| crystal | symmetry | system | theory | volume per atom [Å³ per atom] | measured |
|---|---|---|---|---|---|
| tetragonal LaFeCN | P4/nmm | at 5 GPa | DFT (r2SCAN) | 11.9 | - |
| B19 WIr | - | [001] axis strained uniaxially by +2.4% | PET-OMAD-S (machine-learned potential) | 14.9 | unstrained WIr (Pmma): volume 14.78 Å³/atom (diffraction) |
| tetragonal MnFe$_4$Co$_2$Pd | P4/mmm | - | DFT (r2SCAN) | 12.4 | - |
| montroydite (mercury(II) oxide) | Pnma | [010] axis strained uniaxially by -0.8% | r2SCAN+D3(BJ) | 16.1 | unstrained HgO (Pnma): volume 16.07 Å³/atom (diffraction) |
| orthorhombic tribromofluoromethane | Pnma | - | HSE06+D3(BJ) | 26.1 | - |
| Al2GeSe | I-42d | -2.4% biaxial strain in the (001) plane | MS1 | 23.2 | - |
| Hf$_2$CS MAX phase | P6$_3$/mmc | (0001) biaxial strain, ε = -3% | DFT (LDA) | 13.6 | - |
| orthorhombic TiNb$_6$C$_2$N$_5$ | Imm2 | - | DFT (PBEsol) | 10.5 | - |
| triclinic Ga$_6$AlBN$_4$As$_4$ | P1 | (001) biaxial strain, ε = +3% | DFT (r2SCAN) | 16.2 | - |
| rhombohedral Lu$_3$YO$_6$ | R$\bar{3}$ | - | DFT (PBEsol) | 14.1 | - |
| NbZr2N | Immm | - | DFT (PBEsol) | 16.7 | - |
| trigonal HgZn$_5$S$_5$Se | P3m1 | [0001] axis strained uniaxially by -2.4% | revTPSS | 20.6 | - |